Computed values

1. PbTiO₂S (space group Pmm2, no. 25), at 6 GPa: GGA-PBE calculated band gap 0.57 eV
2. ZrSnO₄ (zirconium tin oxide) (space group Cmmm, no. 65): MACE-MPA-0 (machine-learned potential) volume 13.0 Å³/atom
3. GaAl4P5 (space group Imm2), +1% uniaxial strain along [010]: PBE+D3(BJ) hole mass (harmonic mean over directions) 0.322 m_e
4. Ta (space group Fm-3m): SCAN (remark: doubtful: the cell is unstable against strain in DFT) elastic constant C11 90.88 GPa, elastic constant C12 255.4 GPa, elastic constant C44 28.89 GPa
5. CdS (cadmium sulfide) (space group P3m1, no. 156), -3% biaxial strain in the (0001) plane: r²SCAN mean electron effective mass 0.15 m_e; vs lab value: unstrained CdS (P63mc): electron mass = 0.2 m_e (0 K)
6. GeBiGaTe₄, ultrathin sheet, on the lattice of GeBiSbTe4: rev-vdW-DF2 density of states within about 0.2 eV of the Fermi level 0.326 states/eV per atom
7. intermetallic Ni₃Ag₂Cu₃Pd₄ (space group P3m1, no. 156): GGA-PBEsol formation energy 0.06 eV/atom
8. Tl6TeO6 (space group R-3), +2.25% uniaxial strain along [1-100], other dimensions held: HSE06@PBE calculated band gap 2.38 eV
9. Ta₅P₆ (tantalum phosphide) (space group P6₃/mcm, no. 193), +0.75% biaxial strain in the (10-10) plane: GGA-PBEsol density of states within about 0.4 eV of the Fermi level 0.405 states/eV per atom, energy relative to the unstrained cell 1.452 meV/atom, mean in-plane stress, positive in tension 1.923 GPa
10. intermetallic TiW (space group Cmmm, no. 65): PET-OMat-S (machine-learned potential) volume 16.2 Å³/atom
11. Ca₃CdF₈ (calcium cadmium fluoride) (space group Cmmm, no. 65), -3% uniaxial strain along [001], other dimensions held: GGA-PBE mean distance to the nearest neighbour 2.345 Å, shortest distance from Ca to its first shell of neighbours 2.344 Å, longest distance from Ca to its first shell of neighbours 2.380 Å
12. ordered GaSe₀.₅S₀.₅, ultrathin sheet: revPBE (remark: doubtful) ionization energy 6.21 eV
13. NbCl5 (space group P21/c): r2SCAN+D3(BJ) mean electronic relative permittivity 3.232, long-wavelength refractive index (mean over directions) 1.798
14. CaCdSn₆S₈ (calcium cadmium tin sulfide) (space group P4̄2m, no. 111): MACE-MPA-0 (machine-learned potential) lowest optical phonon at the zone centre (negative if imaginary) -62.74 cm⁻¹
15. GeTiO₄ (space group P3̄m1, no. 164), P-3m1 order with 25% unlike pairs: GGA-PBEsol energy relative to the P-6m2 order 37.17 meV/atom
16. TaNb5CN5 (space group P3m1): PET-OMAD-S (machine-learned potential) elastic constant C44 186.7 GPa, Poisson's ratio (Hill average) 0.300, longitudinal speed of sound in a polycrystal 6.990 km/s, transverse speed of sound in a polycrystal 3.738 km/s, elastic Debye temperature 565.0 K
17. Ba₂SrTi₃O₉ (barium strontium titanium oxide) (space group Cmmm, no. 65): r²SCAN calculated smallest direct gap 2.356 eV
18. ordered Ba₀.₅Sr₀.₅TiO₃ (space group P4mm, no. 99), +3% biaxial strain in the (001) plane: AM05 calculated smallest direct gap 1.926 eV; vs lab value: Ba0.5Sr0.5TiO3 (alloy, Pm-3m): smallest direct gap = 3.96 eV (film, optical transmittance)
19. Sc₂ZrAs₂Se₂ (space group Pmmm, no. 47): GGA-PBE density of states within about 0.2 eV of the Fermi level 0.390 states/eV per atom
20. Pb₂SnTiO₆ (lead tin titanium oxide) (space group Pmm2, no. 25), -0.8% biaxial strain in the (001) plane: GGA-PBE (remark: doubtful) hole mass (harmonic mean over directions) 0.697 m_e
21. β-SnS (space group Cmcm): HSE06@PBE calculated band gap 0.66 eV; vs lab value: SnS (orthorhombic layered, Pnma): band gap = 1.15 eV (80 K, optical absorption)
22. ordered Sr₀.₅Ca₀.₅ZrO₃ (space group P4/mmm, no. 123): PW91 (remark: doubtful: it includes the strain energy of another functional's geometry) formation energy -3.30 eV/atom
23. MgO (space group R-3m), +1.5% biaxial strain in the (0001) plane: PET-MAD-S 1.6 (machine-learned potential) energy relative to the unstrained cell 5.239 meV/atom, mean in-plane stress, positive in tension 5.788 GPa
24. Ba2ZrTiO6 (space group Fm-3m), +1% biaxial strain in the (001) plane: GGA-PBEsol (remark: doubtful) hole mass (harmonic mean over directions) 1.211 m_e
25. MoSSe (space group P6₃mc, no. 186): PBE+D3(BJ) lattice constant a 3.212 Å, lattice constant c 12.38 Å, density 6.213 g/cm³, mean distance to the nearest neighbour 2.444 Å
26. ordered MgSn₀.₅Si₀.₅N₂ (space group I4̄, no. 82): SevenNet-l3i5 (machine-learned potential) volume 12.5 Å³/atom
27. Ba₃CdV₂O₉ (barium cadmium vanadium oxide) (space group P3̄m1, no. 164): GGA-PBE density 6.163 g/cm³, mean distance to the nearest neighbour 2.093 Å, lattice constant a 5.777 Å, lattice constant c 7.180 Å, mean distance from the V site to its 6 nearest neighbours 1.946 Å
28. ilmenite-type MgGeO₃: optB88-vdW volume 10.2 Å³/atom; vs lab value: volume = 9.67 Å³/atom (diffraction)
29. delta-MoN (space group P63mc), +0.75% uniaxial strain along [0001]: GGA-PBE mean transverse strain -0.223 %
30. 1T-SnS₂, -1.2% biaxial strain in the (0001) plane: PBE+D3(BJ) static dielectric constant 14.8; vs lab value: unstrained SnS2 (P-3m1): static permittivity = 6.2 (along c)
31. InGaN2 (space group P-4m2), +1% biaxial strain in the (001) plane, other dimensions held: r2SCAN+D4 lowest optical phonon at the zone centre (negative if imaginary) 152.2 cm⁻¹
32. intermetallic MoFeNi₂ (space group Pmmm, no. 47), +2% biaxial strain in the (001) plane: GGA-PBEsol lattice constant a 2.594 Å, lattice constant b 3.745 Å, lattice constant c 4.952 Å, density 9.291 g/cm³, mean distance to the nearest neighbour 2.443 Å, shortest distance from Fe to its first shell of neighbours 2.476 Å